First-principles data

Crystal, Symmetry, System, Functional, Remark, Result, experiment
Y3ZnCu2, P4/mmm, -, PET-MAD-S 1.6 (machine-learned potential), -, compression modulus 67 GPa, -
GaAlIn2TeSe3, "Cm, #8", -, MS0, doubtful: it includes the strain energy of another functional's geometry, enthalpy of formation -0.5 eV/atom, -
ZnCd3TeS3, "Pmm2, #25", -, MACE-MPA-0 (machine-learned potential), -, enthalpy of formation -0.6 eV/atom, -
Ni7Fe, "Fm-3m, #225", -, HSE06, -, enthalpy of formation -0.1 eV/atom, -
PbKSb, "P4/nmm, #129", -, PET-OMAD-S (machine-learned potential), -, mean atomic volume 38 A^3/atom, -
orthorhombic BaSi2, -, uniaxially strained by -1% along [010], r²SCAN, without LO-TO splitting, highest-frequency Γ mode without LO–TO splitting 507 1/cm, "BaSi2 (orthorhombic, Pnma): highest zone-centre phonon = 486 cm⁻¹ (film, Raman microscopy)"
InAlGa4Ni6, "I4/mmm, #139", -, r²SCAN, -, electronic DOS in a window of about ±0.4 eV centered on the Fermi energy 0.421 states/eV per atom, -
theta-MnN, -, -, r²SCAN, -, electronic DOS in a window of about ±0.4 eV centered on the Fermi energy 0.300 states/eV per atom; largest on-site spin moment 3.447 μB, "MnN (θ, tetragonally distorted rocksalt, I4/mmm): ordered moment = 3.3 μB (for Mn, 298 K, neutron powder diffraction)"